First-principles data

[revPBE+SOC] ordered Ga0.5Al1.5S3 (R3, #146): theoretical widest gap in the density of states around EF = 1.922 eV, theoretical HOMO-LUMO gap = 1.922 eV
[TPSS] Ge7C (P-3m1, #164): D(E) averaged from about 0.4 eV below to about 0.4 eV above EF = 0.124 states/eV per atom
[SevenNet-l3i5 (machine-learned potential)] ordered CdTe0.75Se0.25 (P-43m, #215): atomic volume = 34.8 Å^3/atom
[PBE] ScTaFe(110) slab (Fmmm, #69), d_slab = 4.5 Å (remark: doubtful): workfunction = 3.66 eV
[PBE] tetragonal AISe: cell length a = 6.196 angstrom, cell length c = 12.07 angstrom, mass density = 5.454 g cm⁻³, average nearest-neighbour interatomic distance = 2.654 angstrom, minimum nearest-neighbour distance = 2.647 angstrom [measured: a = 6.095, c = 11.69 Å (chalcopyrite, 298 K), density = 5.81 g/cm³ (chalcopyrite, X-ray)]
[PBEsol] L12 TaCo3, V_Co^{×}, 32-atom host supercell: mean outward displacement of first-shell atoms from the defect site = -0.014 angstrom, largest displacement of a host atom = 0.079 angstrom
[MACE-MPA-0 (machine-learned potential)] W2Cr2CN (P4mm, #99), Cr_W^{×} (next to 1 C and 4 N), 24-site supercell, all Δμ = 0 relative to the elemental phases: energy of formation = -0.61 eV
[SevenNet-0 (machine-learned potential)] AlGa2F9 (P-3m1, #164): bulk modulus B0 = 113 GPa
[PBE] LuCoMnSi2(100) slab (I-4m2, #119), d_slab = 5.8 Å: total magnetic moment per atom = 0.59 Bohr magnetons per atom
[PBE] CdPbSe2 (P4/mmm, #123): D(E) averaged from about 0.4 eV below to about 0.4 eV above EF = 0.161 states/eV per atom, Voigt–Reuss–Hill shear modulus = 24.56 GPa, modulus of elasticity (Hill average) = 63.42 GPa, alloy formation enthalpy from the Fm-3m parent compounds PbSe and CdSe = 46.73 meV/atom, νH = 0.291, polycrystalline longitudinal sound velocity = 3.367 km/s
[PBEsol] LiAlO2 (P41212), (001) surface, 7.8 Å film: VBM depth below vacuum = 6.33 eV
[PBEsol] BaLaGaO4 (P212121, #19), Ge_Ga, substituted fraction x = 1/4 (remark: doubtful: it includes the strain energy of another functional's geometry): ΔE_sub = 1.83 eV
[PBE] indium(II) telluride, film with its surfaces parallel to the (001) planes, thickness ≈ 9 Å, Zn substituted for the outermost In: D(E) averaged from about 0.2 eV below to about 0.2 eV above EF = 0.337 states/eV per atom
[PBE] ordered Pt2Si0.25Ge0.75 (P4/mmm, #123): bulk modulus B0 = 184 GPa
[PBEsol] ScZnAlO4 (R3m, #160), Li_Zn, (0001) biaxial strain ε∥ = -3% (ordered-cell indexing), 1 of 4 sublattice sites (remark: doubtful): total spin moment per cell = 0.958 Bohr magnetons, maximum spin magnetic moment on a single atom = 0.143 Bohr magnetons
[PET-OMat-S (machine-learned potential)] Ti2VFe3 (P-3m1): speed of sound (shear waves, polycrystal) = 3.249 km/s, Debye temperature (elastic) = 466.9 K
[PBE] HfZrTiSnS8, 2D sheet: electron effective mass m* = 0.42 m0
[r2SCAN] TaMo2N3 (R32, #155): atomic volume = 10.4 Å^3/atom
[LDA] Na3BSe2S (Cc): orientationally averaged effective hole mass (harmonic average) = 1.513 m0, alloy formation enthalpy from the C2/c parent compounds Na3BS3 and Na3BSe3 = 2.306 meV/atom
[WC] ordered AlP0.75Sb0.125As0.125 (R3m, #160) (remark: doubtful: it includes the strain energy of another functional's geometry): alloy formation enthalpy from the R3m parent compounds Al4P3As and Al4P3Sb = 2.432 meV/atom
[LDA] Co3NiSi8 (I4/mmm), neutral Co vacancy (site 1 of 2), 24-atom cell: D(E) averaged from about 0.4 eV below to about 0.4 eV above EF = 0.283 states/eV per atom
[HSE06@PBE] CdAlGaS4 (P2, #3), Hg_Cd (site 2 of 2), substituted fraction x = 1/4: theoretical widest gap in the density of states around EF = 3.108 eV, theoretical HOMO-LUMO gap = 3.108 eV
[PBE+D3(BJ)] ordered LaGa0.5Al0.5O3(11-20) slab (R-3, #148), d_slab = 8.1 Å (remark: doubtful: it includes the strain energy of another functional's geometry): surface energy γ = 1.52 J m-2
[PBE] WC-type molybdenum monophosphide(11-20) slab, d_slab = 9.6 Å: workfunction = 4.68 eV
[PBEsol] TiIrO4 (P21/c), (010) surface, 7.3 Å film: D(E) averaged from about 0.2 eV below to about 0.2 eV above EF = 0.438 states/eV per atom
[PBEsol] ordered ZnS0.8Se0.2 (R3m, #160): heat of formation = -0.78 eV/atom
[PET-OMAD-S (machine-learned potential)] indium mononitride (F-43m, #216): atomic volume = 15.5 Å^3/atom [measured: InN (P63mc): volume = 15.39 Å³/atom (diffraction)]
[r2SCAN+D3(BJ)] ordered SnS0.5Se1.5 (P21/m, #11): avg. interlayer spacing = 6.170 angstrom
[GFN1-xTB (tight binding)] ordered Ge2.5Si0.5C (R3m, #160), Al_Si, substituted fraction x = 1/4: D(E) averaged from about 0.4 eV below to about 0.4 eV above EF = 0.140 states/eV per atom
[LDA] Co2ZrSi2(100) slab (I4/mmm, #139), d_slab = 5.6 Å (remark: doubtful: it includes the strain energy of another functional's geometry): surface energy γ = 3.02 J m-2
[LDA] Sc3Al, film with its surfaces parallel to the (111) planes, thickness ≈ 10 Å, Ni substituted for the outermost Sc: workfunction = 4.50 eV
[PBEsol] metallic silver, Mg_Ag, substituted fraction x = 1/27: cell length a = 4.056 angstrom, average distance from the dopant site to its 12 nearest neighbors = 2.866 angstrom, volume change per atom = 0.370 %